Calculated properties

Within r²SCAN+U, BaCoTeO6 (space group C2) is found to have a total magnetic moment per atom of 0.0 μB per atom.
Np2ScRb3S6 (space group No. 12) was studied in r²SCAN+rVV10, where its total magnetic moment per atom equals 0.7 μB per atom.
Within DFT-r2SCAN, MnFe4B2P (space group I4/mcm) is found to have a total magnetic moment per atom of 1.4 μB per atom. When MnFe4B2P (alloy, tetragonal Cr5B3 type, I4/mcm) is measured, the saturation moment per atom is 0.9387 μB (5 K, SQUID magnetometry).
CuPt6Co5 (space group No. 65) was studied in DFT-r2SCAN, where its total magnetic moment per atom equals 1.1 μB per atom.